First-principles data

When Rh2Sb [Fm-3m] is calculated with WC, the electronic density of states near the Fermi level (within about 0.2 eV) is 0.418 states/eV per atom and the average v$_{F}$ is 7.073 10⁵ m/s. We ran r²SCAN on LaLuCo$_{2}$Si$_{2}$ [Imma, no. 74] and found that its average volume per atom is 18.5 Å³/atom. We ran GGA-PBEsol on PtCu$_{6}$Zn [P4/mmm, no. 123] (remark: without LO-TO splitting) and found that its maximum zone-center phonon frequency (no LO-TO splitting) is 242 cm-1. When wurtzite GaP [P6$_{3}$mc, no. 186] (ε$_{biax}$ = +0.75% in the (10$\bar{1}$0) plane) is calculated with r²SCAN, the average volume per atom is 20.5 Å³/atom. In experiments on unstrained GaP (F-43m), the volume is 20.24 Å³/atom (diffraction). When SnO$_{2}$ [P6$_{3}$22, no. 182] is calculated with r²SCAN, the average volume per atom is 24.2 Å³/atom. As measured, SnO2 (P42/mnm) has a volume of 11.92 Å³/atom (diffraction). We ran HISS+SOC on Ti2Pt [I4/mmm] and found that its computed energy band gap is 0.00 eV. We ran rVV10 on ScTi4Cu [P4/mmm] and found that its E$_{form}$ is -0.01 eV atom⁻¹. We ran optB88-vdW on Sc3GeSe2 [Immm] and found that its E$_{form}$ is -1.50 eV atom⁻¹. When Pb$_{4}$CdSTe$_{4}$ [R$\bar{3}$m, no. 166] (ε$_{biax}$ = +0.8% in the (0001) plane) is calculated with GGA-PBEsol, the average volume per atom is 30.6 Å³/atom. When Mg2CdZn2S5 [I-4m2] (+3% biaxial strain in the (001) plane) is calculated with r²SCAN, the strain energy per atom is 7.735 meV per atom and the mean biaxial stress (tension positive) is 1.831 GPa. We ran PET-OMat-S (machine-learned potential) on NbWAl [Imma] and found that its Hill-averaged shear modulus G$_{H}$ is 94.44 GPa, its modulus of elasticity (Hill average) is 242.5 GPa, its ν (Hill average) is 0.284, its polycrystalline longitudinal sound velocity is 5.585 km s⁻¹, its transverse wave speed c$_{T}$ in a polycrystalline solid is 3.068 km s⁻¹ and its Debye temperature derived from elastic moduli is 397.9 K. We ran r²SCAN on HfMnPtRh [F$\bar{4}$3m, no. 216] and found that its average volume per atom is 16.2 Å³/atom. When Ge$_{2}$As$_{2}$S$_{5}$ [P$\bar{3}$m1, no. 164] is calculated with LDA, the E$_{form}$ is -0.29 eV atom⁻¹. We ran HSE06 on Hf$_{2}$InC [R$\bar{3}$m, no. 166] (remark: without LO-TO splitting) and found that its maximum zone-center phonon frequency (no LO-TO splitting) is 614 cm-1. When VMo3N4 [P-6m2] is calculated with SOGGA11 (remark: doubtful: it includes the strain energy of another functional's geometry), the E$_{form}$ is -0.65 eV atom⁻¹. When In4Ga2As3Sb3 [P3m1] (+0.5% uniaxial strain along [1-100]) is calculated with PET-OMat-S (machine-learned potential), the strain energy per atom is 0.137 meV per atom and the stress along the uniaxial loading direction (positive for tension) is 0.270 GPa. When Ti$_{4}$InC$_{2}$Se [P$\bar{6}$m2, no. 187] is calculated with SevenNet-l3i5 (machine-learned potential) (remark: without LO-TO splitting), the maximum zone-center phonon frequency (no LO-TO splitting) is 549 cm-1. We ran GGA-PBEsol on MgCd$_{4}$S$_{5}$ [I$\bar{4}$m2, no. 119] and found that its hole eff. mass (directional harmonic avg.) is 0.379 mₑ, its Hill-averaged shear modulus G$_{H}$ is 17.59 GPa, its modulus of elasticity (Hill average) is 48.13 GPa, its c$_{11}$ is 91.12 GPa and its c$_{12}$ is 38.49 GPa. We ran HSE06 on MgV$_{2}$O$_{6}$ [C2/m, no. 12] (ε$_{biax}$ = -1.6% in the (010) plane) and found that its minimum optical phonon frequency ω$_{min}$ at the Γ point (imaginary modes negative) is 94.59 cm-1. When CsTlCu$_{2}$Br$_{3}$Cl [P1, no. 1] (+2.4% (001) biaxial strain, out-of-plane dimension fixed) is calculated with r2SCAN+D4, the computed smallest valence-to-conduction band gap at the same k-point is 2.896 eV. We ran SOGGA11 on LiAg$_{2}$SbS$_{4}$ [I$\bar{4}$, no. 82] and found that its minimum optical phonon frequency ω$_{min}$ at the Γ point (imaginary modes negative) is 40.04 cm-1. We ran PET-OMAD-S (machine-learned potential) on Zr4AlB7 [P-6m2] and found that its Hill-averaged shear modulus G$_{H}$ is 170.6 GPa, its modulus of elasticity (Hill average) is 398.4 GPa, its frequency of the highest optical mode at Γ in the computed cell is 782.2 cm-1, its ν (Hill average) is 0.168, its polycrystalline longitudinal sound velocity is 8.523 km s⁻¹ and its transverse wave speed c$_{T}$ in a polycrystalline solid is 5.386 km s⁻¹. When In6PSb5 [C222] is calculated with optPBE-vdW, the average volume per atom is 35.1 Å³/atom. We ran HSE06 on Zn$_{8}$Se$_{3}$Te$_{5}$ [P3m1, no. 156] and found that its computed smallest valence-to-conduction band gap at the same k-point is 1.501 eV and its hole eff. mass (directional harmonic avg.) is 0.302 mₑ. We ran r²SCAN on K4Pd2S5O [Cm] and found that its E$_{form}$ is -0.76 eV atom⁻¹. We ran PET-OMat-S (machine-learned potential) on CsRbK$_{2}$ZnP$_{2}$ [R3m, no. 160] and found that its average volume per atom is 38.6 Å³/atom. When orthorhombic HgO (strained +2.25% in shear between [100] and [001]) is calculated with LDA, the computed smallest valence-to-conduction band gap at the same k-point is 1.465 eV. When In4AlN5 [Imm2] (+2.4% uniaxial strain along [010]) is calculated with GGA-PBEsol (remark: doubtful: the gap is so narrow that the bands may be crossed or inverted), the computed smallest valence-to-conduction band gap at the same k-point is 0.019 eV. When Ba2Au3Ge [Pmm2] is calculated with r²SCAN (remark: without LO-TO splitting), the maximum zone-center phonon frequency (no LO-TO splitting) is 196 cm-1. When antifluorite Li$_{2}$O (+3% strain applied along the [001] axis) is calculated with BLYP, the computed smallest valence-to-conduction band gap at the same k-point is 5.247 eV. When In$_{2}$Si$_{4}$O$_{11}$ [P$\bar{1}$, no. 2] is calculated with r2SCAN+D3(BJ) (remark: doubtful), the hole eff. mass (directional harmonic avg.) is 6.612 mₑ. We ran PET-OMat-S (machine-learned potential) on AgIr7 [P4/mmm] (-1.5% biaxial strain in the (110) plane, other dimensions held) and found that its strain energy per atom is 13.10 meV per atom and its mean biaxial stress (tension positive) is -9.852 GPa.